First-principles data

compound; symmetry; case; method; theoretical energy band gap [eV]; expt.
Ba2TiZrO6; No. 123; -; HSE06; 3.30; Ba2TiZrO6 (alloy, Pm-3m): band gap = 3.3 eV (diffuse reflectance)
TiTe2; No. 160; -; rev-vdW-DF2; 0.00; TiTe2 (P-3m1): band gap = 0 eV (metallic, no gap)
ordered ZnS0.875Se0.125; No. 156; -; HSE06@PBE; 2.75; -
NbW; Cmmm; -; AM05; 0.00; -
ZnCl2; Pna21; -1.6% uniaxial strain along [010]; PBEsol; 4.01; -
PtNi3Al4; No. 65; -; PBEsol; 0.00; -
SeS; No. 3; at 1.5 gigapascals; PBE+D3(BJ); 0.62; -
alpha-PtO2; P-3m1; +1.2% biaxial strain in the (0001) plane; PBE+D3(BJ); 1.21; PtO2 (P-3m1): band gap = 1.3 eV (film, optical)
Te-I; -; -; r2SCAN+D3(BJ); 0.31; band gap = 0.33 eV (0 K)
HfMn3Fe3SiGe5; No. 3; +1.6% (100) biaxial strain, out-of-plane dimension fixed; PBEsol; 0.00; -
CdZnW2O8; P2; -3% uniaxial strain along [010]; HSE06@PBE; 4.77; -
NaICl2; R-3m; -; HSE06@PBE; 3.09; -
Fe3CoB4; No. 6; uniaxial strain ∥ [010]: +3%, transverse dimensions constant; PBE; 0.00; -
GeBi2Te4; -; free-standing 2D crystal; revTPSS; 1.03; -
RbNaTa2O6; No. 123; lattice fixed to that of KNaTa2O6; HSE06@PBE; 3.94; -
TiO2; No. 180; (11-20) biaxial strain, ε = -4.5%; PBEsol; 3.42; unstrained TiO2 (tetragonal): band gap = 3.1 eV
ordered Zr0.5Hf0.5O2; No. 115; -; HSE06@PBE; 6.26; -
Li2ZrF6; No. 162; (0001) biaxial strain, ε = +0.5%; PBE0@PBE; 10.31; -
tetragonal CaTiO3 perovskite; -; -; HSE06; 3.89; CaTiO3 (Pnma): band gap = 3.5 eV (approximate value)
Na4SiO4; No. 2; -; HSE06; 4.79; -
NaAgClBr; No. 160; -; MS2; 2.69; -
Ge3Si5; Cmm2; +1.6% uniaxial strain along [010], other dimensions held; GW (G₀W₀@PBEsol); 0.74; -
SiO2; No. 152; at 9 gigapascals; HSE06; 8.28; SiO2 (quartz, P3121) at ambient pressure: band gap = 9.0 eV (approximate)
TiPdGe2; No. 31; +3.38% shear deformation between [001] and [100]; PBE; 0.00; -